{"compound": "MoWAl10", "space_group": "P312", "system": "m/n superlattice, m = 1, n = 1", "method": "BLYP", "average DOS within approximately ±0.4 eV of the Fermi level [states/eV per atom]": 0.203}
{"compound": "Heusler Co2MnSi", "space_group": "Fm-3m", "method": "DFT-PBEsol", "average DOS within approximately ±0.4 eV of the Fermi level [states/eV per atom]": 0.386, "spin polarization ratio near the Fermi energy [%]": 58.91, "maximum local spin moment [Bohr magnetons]": 2.935, "measured": "ordered moment 3.57 μB (Heusler, for Mn)"}
{"compound": "MnCu4ZnInGa", "space_group": "P4mm", "system": "m/n superlattice, m = 2, n = 2", "method": "HISS", "average DOS within approximately ±0.4 eV of the Fermi level [states/eV per atom]": 0.199, "spin polarization ratio near the Fermi energy [%]": -5.71, "maximum local spin moment [Bohr magnetons]": 4.408}
{"compound": "Nb2Cd3Ir3", "space_group": "R-3m", "system": "m/n superlattice, m = 1, n = 1", "method": "PET-OMat-S (machine-learned potential)", "Voigt–Reuss–Hill shear modulus [GPa]": 58.41, "VRH-averaged elastic modulus E [GPa]": 157.4, "Poisson's ratio from the Hill-averaged bulk and shear moduli": 0.347, "longitudinal wave velocity of the polycrystalline aggregate [km s⁻¹]": 4.329, "polycrystalline shear wave velocity [km s⁻¹]": 2.095, "Θ_D (elastic) [K]": 271.8}
{"compound": "HfIr", "space_group": "P4/mmm", "method": "optB88-vdW", "enthalpy of formation [eV/atom]": -0.95, "measured": "HfIr (phase not stated): formation enthalpy -196.1 kJ/mol (crystal structure not reported)"}
{"compound": "YCo2Si", "space_group": "Cmcm", "method": "hybrid DFT (HSE06)", "remark": "doubtful: it includes the strain energy of another functional's geometry", "enthalpy of formation [eV/atom]": -0.32}
{"compound": "Cu6TiIn", "space_group": "Pmm2", "system": "m/n superlattice, m = 1, n = 1", "method": "DFT (LDA)", "theoretical band gap [eV]": 0.00}
{"compound": "rock-salt ZnS", "space_group": "Fm-3m", "method": "WC", "average DOS within approximately ±0.4 eV of the Fermi level [states/eV per atom]": 0.279}
{"compound": "BaSrCoGe", "space_group": "Pm", "system": "m/n superlattice, m = 1, n = 1", "method": "PET-OMat-S (machine-learned potential)", "average volume per atom [A^3/atom]": 33.6}
{"compound": "Cu2AlGaO4", "space_group": "P2/c", "system": "2 + 2 superlattice", "method": "DFT-PBEsol", "average electronic part of the relative permittivity": 5.881, "orientationally averaged refractive index in the long-wavelength limit": 2.425}
{"compound": "MgGeSbAs", "space_group": "P-4", "system": "m/n superlattice, m = 2, n = 2", "method": "DFT (r2SCAN)", "harmonic average of the effective mass of holes over crystal directions [m_0]": 0.161}
{"compound": "ScAgCuGa", "space_group": "F-43m", "method": "DFT-PBEsol", "average DOS within approximately ±0.4 eV of the Fermi level [states/eV per atom]": 0.367, "Voigt–Reuss–Hill shear modulus [GPa]": 25.94, "VRH-averaged elastic modulus E [GPa]": 72.23, "stiffness matrix element C11 [GPa]": 125.2, "stiffness matrix element C12 [GPa]": 105.2, "stiffness matrix element C44 [GPa]": 48.02}
{"compound": "Hf3Ru2Ir", "space_group": "P4/mmm", "method": "SevenNet-0 (machine-learned potential)", "average volume per atom [A^3/atom]": 17.3}
{"compound": "TaV5", "space_group": "P-3m1", "method": "PET-OMat-S (machine-learned potential)", "average volume per atom [A^3/atom]": 14.3}
{"compound": "Sc3BiSbTe", "space_group": "P2/c", "system": "m/n superlattice, m = 2, n = 2", "method": "DFT (r2SCAN)", "average DOS within approximately ±0.4 eV of the Fermi level [states/eV per atom]": 0.437}
{"compound": "perovskite-type RbNbO3", "space_group": "Amm2", "method": "mBJ", "remark": "doubtful", "harmonic average of the effective mass of holes over crystal directions [m_0]": 2.041}
{"compound": "KGdSe2", "space_group": "R-3m", "method": "TPSSh", "theoretical band gap [eV]": 2.31}
{"compound": "Co2AsTe2", "system": "two-dimensional structure, parallel-stacked bilayer, Te on top of Te", "method": "HISS+SOC", "remark": "doubtful", "work function Φ [eV]": 5.27}
{"compound": "Sc2Ag2Cu2InGa", "space_group": "P-4m2", "system": "m/n superlattice, m = 2, n = 2", "method": "v2-sregTM", "average DOS within approximately ±0.4 eV of the Fermi level [states/eV per atom]": 0.367}
{"compound": "SrCeN2", "space_group": "R-3m", "method": "DFT-PBEsol", "enthalpy of formation [eV/atom]": -1.26}
{"compound": "InSnCu2", "space_group": "P-3m1", "system": "m/n superlattice, m = 2, n = 2", "method": "DFT (r2SCAN)", "mass per unit volume [g/cm³]": 8.105, "mean nearest-neighbour distance [Å]": 2.599, "a [Å]": 4.110, "cell parameter along the c axis [Å]": 10.10, "average distance d_avg from Sn to the 6 nearest atoms [Å]": 2.687, "average distance d_avg from In to the 6 nearest atoms [Å]": 2.689}
{"compound": "Zr2TaAu", "space_group": "P4/mmm", "method": "DFT (r2SCAN)", "average volume per atom [A^3/atom]": 20.0}
{"compound": "BSe", "system": "two-dimensional structure, 180°-twisted bilayer, Se-on-Se stacking", "method": "DFT (LDA)", "electron affinity (EA) [eV]": 3.33}
{"compound": "full-Heusler FeCo2Al", "method": "TASK", "average DOS within approximately ±0.4 eV of the Fermi level [states/eV per atom]": 0.446, "spin polarization ratio near the Fermi energy [%]": -20.88, "maximum local spin moment [Bohr magnetons]": 3.060, "measured": "CoFe0.5Al0.5 (Pm-3m): ordered moment 2.68 μB (film, 10 nm, for Fe, 300 K, XMCD sum rules)"}
{"compound": "Ti2PSe2", "system": "two-dimensional structure", "method": "rVV10", "average DOS within approximately ±0.2 eV of the Fermi level [states/eV per atom]": 0.425}
{"compound": "Ta3Ni2", "space_group": "I4/mmm", "method": "PET-OMat-S (machine-learned potential)", "Voigt–Reuss–Hill shear modulus [GPa]": 42.69, "VRH-averaged elastic modulus E [GPa]": 119.3, "stiffness matrix element C11 [GPa]": 223.9, "stiffness matrix element C12 [GPa]": 212.8, "stiffness matrix element C13 [GPa]": 153.4, "stiffness matrix element C33 [GPa]": 264.1}
{"compound": "CeCoSiH", "space_group": "P4/nmm", "method": "MACE-MPA-0 (machine-learned potential)", "stiffness matrix element C44 [GPa]": 71.51, "largest normal-mode wavenumber at the simulation cell's Brillouin-zone center [1/cm]": 869.0, "Poisson's ratio from the Hill-averaged bulk and shear moduli": 0.243, "longitudinal wave velocity of the polycrystalline aggregate [km s⁻¹]": 5.097, "polycrystalline shear wave velocity [km s⁻¹]": 2.968, "Θ_D (elastic) [K]": 404.5}
{"compound": "TlInSb4", "space_group": "P6/mmm", "system": "1 + 1 superlattice", "method": "WC", "average DOS within approximately ±0.4 eV of the Fermi level [states/eV per atom]": 0.472}
{"compound": "KNaCu2Te2", "space_group": "P-3m1", "method": "hybrid DFT (HSE06)", "harmonic average of the effective mass of holes over crystal directions [m_0]": 0.247}
{"compound": "RhSn2", "space_group": "Cmce", "method": "DFT (r2SCAN)", "average volume per atom [A^3/atom]": 20.6, "measured": "RhSn2 (I4/mcm): volume 19.25 Å³/atom (diffraction)"}
{"compound": "Ta3Au", "space_group": "P4/mmm", "method": "DFT (r2SCAN)", "a [Å]": 3.375, "cell parameter along the c axis [Å]": 6.248, "mass per unit volume [g/cm³]": 17.26, "mean nearest-neighbour distance [Å]": 2.838, "average distance d_avg from Au to the 14 nearest atoms [Å]": 3.057}
{"compound": "Na2TiAlTe4", "space_group": "P-3m1", "system": "1 + 1 superlattice", "method": "DFT-PBEsol", "average DOS within approximately ±0.4 eV of the Fermi level [states/eV per atom]": 0.372, "spin polarization ratio near the Fermi energy [%]": 51.49, "maximum local spin moment [Bohr magnetons]": 0.667}